Computed values

MnAu in Pm-3m, on the lattice of MnZn; LDA (VWN); electronic density of states near the Fermi level (within about 0.4 eV) 0.649 states/eV per atom; highest spin magnetic moment among all atomic sites 3.380 μ_B; vs observed: unstrained MnAu (phase not stated): ordered moment 4.6 μB (for Mn, neutron diffraction)
Ga₄Te₂SeS, two-dimensional structure, uniaxial strain of -1% parallel to the shortest primitive vector; HSE06@PBE (remark: doubtful); E_vac − E_CBM 3.62 eV
Ga₃AlO₆ in Cm, #8, under uniaxial strain of +1% in the [010] direction; HSE06@PBE; theoretical E_gap 4.45 eV; vs observed: Al0.5Ga1.5O3 (alloy, monoclinic beta, C2/m): band gap 5.15 eV (film, XPS energy loss onset)
LaLuO3 in P3m1; SevenNet-0 (machine-learned potential) (remark: without LO-TO splitting); highest phonon wavenumber at q = 0 (without LO–TO splitting) 516 cm^-1
rock-salt tin(II) sulfide in Fm3̄m, #225; PBE; isotropic aggregate VP 4.390 km/s; transverse elastic wave velocity in the polycrystal 2.505 km/s; elastic Debye temperature θD 283.5 K; vs observed: SnS (Pnma): longitudinal speed of sound 3715 m/s (ultrasonic pulse echo), transverse speed of sound 1701 m/s (ultrasonic pulse echo); SnS (orthorhombic layer, Pnma): Debye temperature 300 K (calorimetric, three-dimensional Debye fit over narrow temperature range)
Hf₂ZrGeO₈ in P2/m, #10, under biaxial strain of -1% in the (001) plane; MACE-MPA-0 (machine-learned potential); strain-induced change in total energy 2.037 meV atom⁻¹; average in-plane stress (tensile positive) -2.692 GPa
Ba₄La₂Co₆O₁₃ in Fmmm, #69; PBE+U; magnetic moment 0.00 μB/atom
CuBiH₄ in R3̄m, #166; PET-MAD-S 1.6 (machine-learned potential) (remark: without LO-TO splitting); highest phonon wavenumber at q = 0 (without LO–TO splitting) 1481 cm^-1
In₂TeS in Ima2, #46, [100]–[010] shear strain: +6.75%; PBE; strain-induced change in total energy 4.068 meV atom⁻¹; shear stress component 0.625 GPa
Mo₄S₇Se in P3m1, #156, under biaxial strain of -0.5% in the (0001) plane; PBE+D3(BJ); (0001) out-of-plane strain 0.177 %
α-elemental iron; LAK; electronic density of states near the Fermi level (within about 0.2 eV) 0.737 states/eV per atom; average Fermi velocity 4.913 10⁵ m/s; degree of spin polarisation around EF -69.01 %; highest spin magnetic moment among all atomic sites 2.898 μ_B; vs observed: ordered moment 2.2 μB (bcc, for Fe, 0 K, neutron diffraction)
AuCuCl₂ in P4/mmm, #123, in the AgCuCl₂ lattice; AM05 (remark: doubtful); electronic density of states near the Fermi level (within about 0.2 eV) 0.154 states/eV per atom
In₄GaP₂Sb₃ in R3m, #160, under uniaxial strain of +2.4% in the [0001] direction; PBE+D3(BJ); volume per atom 30.6 A^3/atom
WMo in Cmmm, #65; PET-MAD-S 1.6 (machine-learned potential); G_VRH 111.3 GPa; polycrystalline Young's modulus (Hill) 285.1 GPa; total energy with respect to the CsCl structure type -10.04 meV atom⁻¹; νH 0.281; isotropic aggregate VP 4.995 km/s; transverse elastic wave velocity in the polycrystal 2.756 km/s
AuAsS in Pnma; MACE-MPA-0 (machine-learned potential) (remark: doubtful: it relaxed to a cell whose proportions differ from the given one's by over 8%); bulk modulus K 39 GPa
AlBAs2 in P-6m2; rev-vdW-DF2 (remark: doubtful); electronic density of states near the Fermi level (within about 0.2 eV) 0.063 states/eV per atom